Simulation summary

DFT (PBE) gives RhAgCu₄ [No. 8] (keeping the NiAgCu₄ lattice) a density of states within about 0.2 eV of the Fermi level of 0.467 states/eV per atom.
r²SCAN+rVV10 gives Sn₄SSe₂Te [No. 6] (keeping the Ge₄SSe₂Te lattice) (remark: doubtful) a density of states within about 0.2 eV of the Fermi level of 0.050 states/eV per atom.
MACE-MPA-0 (machine-learned potential) predicts that CuPt-ordered Ga₂AsSb [No. 160] (under uniaxial strain of +1.5% in the [0001] direction) has a volume of 27 Å³ per atom.
GW (G₀W₀@PBE) gives cubic BaTiO₃ (-3% equibiaxial strain in (111)) a computed smallest direct gap of 3.036 eV. When unstrained BaTiO3 (Pm-3m) is measured, the band gap is 3.41 eV (thermal gap from high-temperature equilibrium conductivity (above 600 C), conductivity minimum vs PO2).
MACE-MPA-0 (machine-learned potential) predicts that RhCoAl2 [P4/mmm] (+1.5% uniaxial strain along [100]) has a volume of 13 Å³ per atom.
rev-vdW-DF2 gives molybdomenite (PbSeO₃) (under uniaxial strain of +1% in the [100] direction) a longest distance from Se to its first shell of neighbours of 1.742 Å and a mean transverse strain of -0.341 %.
DFT (PBEsol) gives Sc2RuBiO6 [R3] a density of states within about 0.2 eV of the Fermi level of 0.482 states/eV per atom, a spin polarisation near the Fermi level of -97.40 % and a largest spin moment on one atom of 0.808 μB.
DFT (PBEsol) gives NaSbF6 [Fm-3m] a density of 2.919 g/cm³, a mean distance to the nearest neighbour of 1.952 Å, a lattice constant a of 8.382 Å and a mean distance from the Sb site to its 6 nearest neighbours of 1.904 Å. Experiment gives it a = 8.184 Å (powder X-ray diffraction).